Computed values

Li2SbNbO6 [R-3, No. 148] by PBEsol (remark: without LO-TO splitting) => top zone-centre optical mode 823 1/cm
CaFe2Se4 [I41/amd, No. 141] by MACE-MPA-0 (machine-learned potential) (remark: doubtful: it relaxed to a cell whose proportions differ from the given one's by over 8%; without LO-TO splitting) => top zone-centre optical mode 233 1/cm
GaAlAsSb [P3m1, No. 156] by LDA (remark: without LO-TO splitting) => top zone-centre optical mode 329 1/cm
FeSe, two-dimensional (2D) nanosheet, uniaxial strain εxx = +1%, x ∥ shortest lattice vector by LDA (remark: doubtful; without LO-TO splitting) => top zone-centre optical mode 354 1/cm
InScN2 [P3m1, No. 156], in the InAlN2 lattice by PBEsol (remark: without LO-TO splitting) => top zone-centre optical mode 685 1/cm
V2N [P42/mnm, No. 136] by GFN1-xTB (tight binding) (remark: without LO-TO splitting) => top zone-centre optical mode 486 1/cm
RuNiCu [I4mm, No. 107] by MACE-MPA-0 (machine-learned potential) (remark: without LO-TO splitting) => top zone-centre optical mode 216 1/cm
GeBi2Se2Te2 [I-4m2, No. 119] by SevenNet-l3i5 (machine-learned potential) (remark: without LO-TO splitting) => top zone-centre optical mode 136 1/cm
Hg6S3Te2Se [P31m, No. 157] by PBE (remark: without LO-TO splitting) => top zone-centre optical mode 228 1/cm
Ge3Si3N8 [R3] by PET-OMat-S (machine-learned potential) (remark: without LO-TO splitting) => top zone-centre optical mode 878 1/cm
Nb6WC2N5 [P3m1] by MACE-MPA-0 (machine-learned potential) (remark: without LO-TO splitting) => top zone-centre optical mode 549 1/cm
W2Mo2Se7Te [P3m1, No. 156] by PET-MAD-S 1.6+D3(BJ) (machine-learned potential) (remark: without LO-TO splitting) => top zone-centre optical mode 352 1/cm
WMoS2Se2 [P-6m2], at 8 GPa by PBE+D3(BJ) (remark: without LO-TO splitting) => top zone-centre optical mode 474 1/cm
GaBP2 [R3m, No. 160] by PBEsol (remark: without LO-TO splitting) => top zone-centre optical mode 722 1/cm
Cd2AsCl [P3m1, No. 156] by PBEsol+D3(BJ) (remark: doubtful: it relaxed to a cell whose proportions differ from the given one's by over 8%; without LO-TO splitting) => top zone-centre optical mode 221 1/cm
Y2TiO5 [Cmcm, No. 63] by MACE-MPA-0 (machine-learned potential) (remark: without LO-TO splitting) => top zone-centre optical mode 721 1/cm
MgZn3O4 [P3m1, No. 156] by PBEsol (remark: without LO-TO splitting) => top zone-centre optical mode 587 1/cm
Ge2Ga2Te5 [P-3m1, No. 164] by LDA (remark: without LO-TO splitting) => top zone-centre optical mode 183 1/cm
LiH [Fm-3m, No. 225], +3% strain along the [110] axis, no transverse cell relaxation by PBE (remark: without LO-TO splitting) => top zone-centre optical mode 609 1/cm [experimental value: unstrained LiH (Fm-3m): highest zone-centre phonon 590.4 cm⁻¹ (zone-centre TO phonon)]
Mg3SeTe2 [Imm2, No. 44] by PBEsol (remark: without LO-TO splitting) => top zone-centre optical mode 281 1/cm
BaSb2O6 [P-31m, No. 162], +2.4% (0001) biaxial strain, out-of-plane dimension fixed by PBE (remark: without LO-TO splitting) => top zone-centre optical mode 597 1/cm
rutile SnO2 [P42/mnm], +3% biaxial strain in the (001) plane, other dimensions held by rigid-ion Morse (force field) (remark: without LO-TO splitting) => top zone-centre optical mode 775 1/cm [experimental value: unstrained SnO2 (rutile, P42/mnm): highest zone-centre phonon 776 cm⁻¹ (single crystal, B2g, Raman)]
Mg2HfGeO6 [R3, No. 146] by PBE (remark: without LO-TO splitting) => top zone-centre optical mode 672 1/cm
TiMo [Cmmm], +1% uniaxial strain along [001] by EAM (force field) (remark: doubtful: it relaxed to a cell whose proportions differ from the given one's by over 8%; without LO-TO splitting) => top zone-centre optical mode 285 1/cm
B1 InN, in the ScN lattice by CHGNet 0.3.0 (machine-learned potential) (remark: without LO-TO splitting) => top zone-centre optical mode 297 1/cm [experimental value: InN (F-43m): highest zone-centre phonon 457 cm⁻¹ (film, Raman scattering)]
SnCO4 [C2/m, No. 12] by PBEsol (remark: without LO-TO splitting) => top zone-centre optical mode 1113 1/cm
NaSbO2 [P4mm], -1% biaxial strain in the (110) plane by PBEsol (remark: without LO-TO splitting) => top zone-centre optical mode 444 1/cm
La2CdGeO6 [P4/mmm] by MACE-MPA-0 (machine-learned potential) (remark: without LO-TO splitting) => top zone-centre optical mode 788 1/cm
GeSi3 [R3m, No. 160], +2% (0001) biaxial strain, out-of-plane dimension fixed by r²SCAN (remark: without LO-TO splitting) => top zone-centre optical mode 477 1/cm [experimental value: Si0.75Ge0.25 (diamond-type random alloy, Fd-3m): highest zone-centre phonon 502 cm⁻¹ (film, 300 K, Raman scattering)]
SnGeSi6 [P-42m, No. 111] by PBE (remark: without LO-TO splitting) => top zone-centre optical mode 457 1/cm
CrTaNb2N4 [R-3m, No. 166] by MACE-MPA-0 (machine-learned potential) (remark: without LO-TO splitting) => top zone-centre optical mode 501 1/cm
Ba2NbPbO6 [P4/mmm, No. 123] by MACE-MPA-0 (machine-learned potential) (remark: without LO-TO splitting) => top zone-centre optical mode 621 1/cm